Simulation summary

With hybrid DFT (HSE06), we obtain for Fe5Zn (Cmmm) a total magnetic moment per atom of 2.37 Bohr magnetons per atom. Calculations on cubic FeLaO<sub>3</sub> (Pm-3m) with SCAN yield a total magnetic moment per atom of 0.85 Bohr magnetons per atom. Experiment gives FeLaO3 (orthorhombic perovskite, Pnma) a saturation moment per atom of 0.0088 μB (single crystal, in a saturating field, weak ferromagnetic moment of canted antiferromagnet, bulk). Calculations on BiNdSbO<sub>4</sub>I (I4/mmm) with DFT-PBEsol yield a total magnetic moment per atom of 0.37 Bohr magnetons per atom. With DFT (LDA), we obtain for GaCo<sub>3</sub>Mn<sub>2</sub>S<sub>8</sub> (R-3m) (remark: not the ground state) a total magnetic moment per atom of 0.66 Bohr magnetons per atom. With DFT-PBEsol, we obtain for Ga<sub>2</sub>CuFe (P4/mmm) (-2.4% uniaxial strain parallel to [001]) a total magnetic moment per atom of 0.35 Bohr magnetons per atom. Calculations on CoSc<sub>2</sub>Mg<sub>2</sub> (I4/mmm) (at 2 GPa) with DFT (LDA) yield a total magnetic moment per atom of 0.07 Bohr magnetons per atom. Calculations on Ni<sub>3</sub>Co<sub>3</sub>FeMn (Cccm) (-2% (001) biaxial strain) with hybrid DFT (HSE06) yield a total magnetic moment per atom of 1.85 Bohr magnetons per atom. Calculations on Mn<sub>3</sub>NaO<sub>6</sub> (C2/m) with DFT-PBEsol yield a total magnetic moment per atom of 0.80 Bohr magnetons per atom. With AM05, we obtain for PdPtCo<sub>2</sub> (P4/mmm) (+1% uniaxial strain parallel to [001]) a total magnetic moment per atom of 1.10 Bohr magnetons per atom. With rMS-RPBEl, we obtain for OsBaF<sub>6</sub> (R-3m) (at 5 GPa) a total magnetic moment per atom of 0.25 Bohr magnetons per atom. Calculations on ZnCr (P4/nmm) (spin spiral, turn angle 90°) with DFT (r2SCAN) yield a total magnetic moment per atom of 0.00 Bohr magnetons per atom. With PBE0, we obtain for CrGeF<sub>4</sub> (C2/c) (remark: not the ground state) a total magnetic moment per atom of 0.67 Bohr magnetons per atom. Calculations on VTi<sub>2</sub>HfN<sub>4</sub> (Cm) (in the HfZr<sub>2</sub>VN<sub>4</sub> lattice) with DFT-PBEsol yield a total magnetic moment per atom of 0.00 Bohr magnetons per atom. Calculations on MnFe2PdNi2 (P4mm) with PBEsol+SOC yield a total magnetic moment per atom of 1.82 Bohr magnetons per atom. Calculations on Rh<sub>3</sub>Cr (Pm-3m) (parallel spin configuration) with PBEsol+SOC yield a total magnetic moment per atom of 0.28 Bohr magnetons per atom. Calculations on VMnAl2 (P4/mmm) (-1.5% biaxial strain in the (001) plane) with HISS yield a total magnetic moment per atom of 0.98 Bohr magnetons per atom. Calculations on FeTa (Pm-3m) (parallel spin configuration) with DFT-PBEsol yield a total magnetic moment per atom of 0.46 Bohr magnetons per atom. Calculations on MnFe3PtNi3 (Imm2) (+1% biaxial strain in the (001) plane) with DFT (r2SCAN) yield a total magnetic moment per atom of 1.92 Bohr magnetons per atom. With DFT-PBEsol, we obtain for CuCo<sub>6</sub>Ta (P4/mmm) (+1% uniaxial strain parallel to [001]) a total magnetic moment per atom of 0.91 Bohr magnetons per atom. Calculations on VAu2 (Immm) with DFT (LDA) (remark: not the ground state) yield a total magnetic moment per atom of 0.56 Bohr magnetons per atom. With hybrid DFT (HSE06), we obtain for FePdOTe (Pmmn) (spin spiral, turn angle 90°) a total magnetic moment per atom of 0.00 Bohr magnetons per atom. Calculations on MgFePd6 (Cmcm) with vdW-DF2 yield a total magnetic moment per atom of 0.53 Bohr magnetons per atom. With DFT-PBEsol, we obtain for SmNi3B2 (P6/mmm) a total magnetic moment per atom of 0.98 Bohr magnetons per atom. Calculations on AuUSb<sub>2</sub> (P4/nmm) with r2SCAN+SOC yield a total magnetic moment per atom of 0.00 Bohr magnetons per atom. When it is measured, the saturation moment per atom is 0.2 μB (1.9 K, spontaneous magnetization).